First-principles data

crystal & space group & case & theory & remark & result & measured \\
\hline
Si11PC4 & Imm2 & - & GFN1-xTB (tight binding) & - & electronic DOS in a window of about ±0.4 eV centered on the Fermi energy 0.189 states/eV per atom & - \\
aluminum gallium phosphide AlGa2P3 & I-4m2, #119 & neutral aluminum vacancy (V_Al), periodic cell with 30 atoms & GGA-PBEsol & doubtful: the moment doesn't fit the electron count, so bands are partly filled on this k-mesh & total spin moment ms of the cell 1.293 μ_B; largest atomic spin magnetic moment 0.098 μ_B & - \\
(11-20)-oriented SiC surface & P6_3/mmc, #194 & film 5.7 angstroms in thickness & GGA-PBEsol & - & workfunction 6.21 eV & SiC (alpha, P63mc): work function = 4.6 eV (300 K) \\
scandium indium gallium nitride Sc2InGaN4 & P2_1/m, #11 & (010) surface plane, film 4.7 angstroms in thickness & r2SCAN meta-GGA & - & ionisation energy 4.29 eV & - \\
Si8Ge3C & Pm, #6 & - & GGA-PBEsol & doubtful & electronic DOS in a window of about ±0.4 eV centered on the Fermi energy 0.289 states/eV per atom & - \\
titanium niobium oxide TiNbO4 & Cmmm, #65 & (010) surface plane, film 6.7 angstroms in thickness & DFT-LDA & - & workfunction 4.40 eV & - \\
hafnium silicide Hf5Si3 & P6_3/mcm, #193 & neutral silicon vacancy (V_Si), periodic cell with 32 atoms & GGA-PBE & - & average outward displacement of the defect's nearest neighbors 0.000 angstrom; largest host-atom relaxation distance 0.104 angstrom & - \\
(001)-oriented rocksalt ZrN surface & - & film 9.1 angstroms in thickness & PW91 & - & electronic DOS in a window of about ±0.2 eV centered on the Fermi energy 0.435 states/eV per atom & - \\
LaSO & Cmce, #64 & nitrogen-for-sulfur substitution (N_S), 12.5% N doping & GGA-PBEsol & doubtful & total spin moment ms of the cell 1 μ_B & - \\
MoSeTe & - & neutral tellurium antisite on the selenium site (Te_Se) in a sheet, periodic cell with 36 atoms & GGA-PBE & doubtful & ionisation energy 5.40 eV & - \\
ZrHf2CN2 & I4mm, #107 & - & SevenNet-0 (machine-learned potential) & - & bulk modulus 239 GPa & - \\
Sc-Cd compound ScCd3 & P6_3/mmc, #194 & manganese-for-scandium substitution (Mn_Sc), 1 out of 6 & MACE-MPA-0 (machine-learned potential) & - & substitutional energy 1.63 eV & - \\
YInO3 & R32 & neutral In vacancy, 30-atom cell & GGA-PBEsol & - & calculated largest eigenvalue gap in the neighborhood of the Fermi level 2.307 eV; calculated HOMO-LUMO gap 0.000 eV & undoped YInO3 (P63cm): band gap = 3.8 eV (powder, diffuse reflectance edge) \\
defect chalcopyrite CdGa2Te4 & I-4 & - & PET-OMAD-S (machine-learned potential) & - & E_f -0.32 eV atom⁻¹ & - \\
sodium zinc germanide Na6ZnGe2 & C2/m, #12 & (010) surface plane, film 10.4 angstroms in thickness & r2SCAN meta-GGA & - & electronic DOS in a window of about ±0.2 eV centered on the Fermi energy 0.198 states/eV per atom & - \\
titanium iridium oxide TiIrO4 & Cmmm, #65 & (100) surface plane, film 6.4 angstroms in thickness & GGA-PBEsol & - & workfunction 5.75 eV & - \\